Calculations on the AuTh₂N₂ (101) surface [No. 139] with DFT (r2SCAN) (remark: perhaps lowered by a distortion) yield a surface energy σ of 1.06 J m-2. Calculations on Hg₃In₂Ga₄S₁₂ [No. 82] with r2SCAN+rVV10 yield a mean atomic volume of 23.6 Å³/atom. Calculations on PaIr3B2 [P6/mmm] with DFT (r2SCAN) yield a mean atomic volume of 14.5 Å³/atom. Calculations on Si grown at 900 °C and doped with B to 10^20.16 cm⁻³ with VASP (PBEsol with hybrid band edges) yield a log10 hole carrier concentration (cm-3) of 20.16, a log₁₀(compensating charge density/cm⁻³) of 13.45, a log10 dopant solubility [cm^-3] of 19.36 and a supersaturation of the dopant of 0.387 eV. With DFT (r2SCAN), we obtain for K₃W₂Co₄As₆ [No. 71] a crystallographic density Dx of 6.23 g/cc, a ΔE vs. competing phases of 29 meV per atom, a cohesive energy (E_coh) of 3.96 eV/atom and a density of states at the Fermi energy of 0.31 per eV per atom. Calculations on Sc2Ir [I4/mmm] with DFT (PBE) yield a mean atomic volume of 20.3 Å³/atom. Calculations on the (101) surface of RbPd2P2 [I4/mmm] with DFT (PBE) (remark: perhaps lowered by a distortion) yield a surface energy σ of 0.44 J m-2. Calculations on Ce(NH₂)N [No. 11] with r2SCAN+rVV10 yield a ΔEf of -0.91 eV/atom. Calculations on SiO₂ in the Theta-1 (TON) structure with 4 CF₂ groups at bridging sites with our DFT code (PBE-D4) yield a volumetric elastic modulus of 27.3 GPa, a refraction index of 1.492 and a static dielectric constant of 3.79. With DFT (r2SCAN), we obtain for Th₂Zn₄Sb₃N₂ [No. 139] a magnetization M of 0.00 μB per atom. With VASP (PBEsol with hybrid band edges), we obtain for GaAs, doped with 10^16.72 cm⁻³ Zn, grown at 850 °C with anion share 0.48 (remark: in holes, at the solubility limit) a log10 doping limit (cm⁻³) of 19.93. With r2SCAN+rVV10, we obtain for KAcRh₄As₄ [No. 123] a magnetization M of 0.00 μB per atom. Calculations on Sr₄Ti₃GeO₁₂ [No. 229] with DFT (r2SCAN) yield a mean atomic volume of 11.7 Å³/atom. With HSE06+D3, we obtain for magnesium indium selenide [No. 11] a ΔEf of -0.85 eV/atom. Experiment gives CuAlO2 (delafossite, R-3m) a density of 5.06 g/cm³. With DFT (r2SCAN), we obtain for 2H delafossite cuprous aluminate a crystallographic density Dx of 5.14 g/cc, a ΔE vs. competing phases of -29 meV per atom and a cohesive energy (E_coh) of 5.58 eV/atom. Calculations on the zirconium nitride fluoride (100) surface [No. 14] with band alignment in G0W0 (on r2SCAN's bands) yield a G0W0 ionization potential of 6.49 eV and a depth of the G0W0 conduction band minimum below the vacuum level at the most stable surface of 2.98 eV. Calculations on the LuIn₃ (111) surface [No. 221] with DFT (PBE) yield a surface energy σ of 0.60 J m-2. With hybrid DFT (HSE06), we obtain for MgInBr₃ [No. 62] a magnetization M of 0.00 μB per atom. Calculations on 4H-SiC grown at T = 1900 °C with anion share 1 and doped with Al to 10^19.3 cm^-3 with our DFT code (r2SCAN) yield a log10 hole carrier concentration (cm-3) of 18.54, a log₁₀(compensating charge density/cm⁻³) of 13.35 and a supersaturation of the dopant of -0.936 eV. With r2SCAN+rVV10, we obtain for Ca₃La₈N₉H₂ [No. 2] a magnetization M of 0.00 μB per atom. Calculations on Ca2YPt [P21/c] with DFT (r2SCAN) yield a mean atomic volume of 30.9 Å³/atom. Calculations on 1.4-µm-thick Al₂GaInP₄ doped at 3×10¹⁶ cm⁻³ with diode avalanche simulation with ionisation coefficients from HSE06-matched PBE bands and PBE phonons yield a breakdown voltage of 67.0 V. Experiment gives Fe3Ga (Pm-3m) a volume of 12.67 Å³/atom (diffraction). With DFT (r2SCAN), we obtain for L12 Fe₃Ga a mean atomic volume of 12.1 Å³/atom. Calculations on RaBaO2 [Pmmn] with DFT (r2SCAN) yield a ΔEf of -2.64 eV/atom. Calculations on the germanium diiodide (022̄1) surface [No. 148] with r2SCAN+D4 yield a surface energy σ of 0.14 J m-2. With r2SCAN+D4, we obtain for BiAlTeO6 [P312] a crystallographic density Dx of 6.87 g/cc and a ΔE vs. competing phases of -4 meV per atom. Calculations on Mg₂P₃Cl [No. 15] with DFT (r2SCAN) yield a magnetization M of 0.00 μB per atom. Calculations on Pr₂Ni₃Ge₅ [No. 72] with DFT (r2SCAN) yield a mean atomic volume of 17.3 Å³/atom. Calculations on CsMoO₃(OH) [No. 14] with hybrid DFT (HSE06) yield a calculated minimum direct energy gap of 5.92 eV and a crystallographic density Dx of 3.57 g/cc. Calculations on NdAuO₂ [No. 194] with a learned potential, on slabs that it relaxed and DFT didn't yield an area-weighted surface energy of the Wulff shape (MLIP-relaxed slabs, no DFT relaxation) of 0.96 J m-2, an area fraction of the dominant facet family in the Wulff shape (MLIP-relaxed slabs, no DFT relaxation) of 49 %, a Wulff shape flatness (MLIP-relaxed slabs, no DFT relaxation) of 1, an elongation of the Wulff polyhedron based on surface slabs relaxed by a machine-learned force field instead of DFT of 1.91 and a Wulff shape sphericity (MLIP-relaxed slabs, no DFT relaxation) of 0.88. With r2SCAN+rVV10, we obtain for GdHBr [No. 166] a crystallographic density Dx of 6.33 g/cc, a ΔE vs. competing phases of -49 meV per atom, a cohesive energy (E_coh) of 4.12 eV/atom and a density of states at the Fermi energy of 0.11 per eV per atom. Calculations on the BiSbTe₃ (112̄0) surface [No. 160] with RPBE yield an E_ads(O) from RPBE of 1.65 eV.